Calculated properties

LDA+U predicts that MgZn3Se4 [P3m1] has a volume of 22.6 Å3/atom. r2SCAN gives KMg4PAs2 [P4/mmm] a volume of 24.7 Å3/atom. r2SCAN gives Ni2CuIn [P4/mmm] a volume of 13.0 Å3/atom. In experiments on AgAlS2 (P3m1), the volume is 18.14 Å³/atom (diffraction). HSE06 gives AgAlS2 [R-3m] a volume of 19.8 Å3/atom. As measured, Sn (I4/mmm) has a volume of 29.51 Å³/atom (diffraction). SevenNet-l3i5 (machine-learned potential) gives bct Sn [I4/mmm] a volume of 28.1 Å3/atom. PBEsol gives Sc5RhAu4 [P4/mmm] a volume of 18.3 Å3/atom. In the lab, Ge (Fd-3m) shows a volume of 22.64 Å³/atom (298 K, diffraction). PBEsol gives germanium (Ge) [C2/m] a volume of 23.9 Å3/atom. When W2B (I4/mcm) at ambient pressure is measured, the volume is 12.26 Å³/atom (diffraction). PBEsol predicts that W2B [I4/mcm] (at 9 GPa) has a volume of 11.8 Å3/atom. r2SCAN predicts that double perovskite LiLa2NbO6 has a volume of 12.9 Å3/atom. r2SCAN gives Pt3Al4 [R-3m] a volume of 15.4 Å3/atom. PBEsol gives Ta2W3Mo2 [R-3m] (+2% biaxial strain in the (0001) plane) a volume of 16.4 Å3/atom. PBEsol gives U3Si2B2 [I4/mmm] a volume of 15.8 Å3/atom.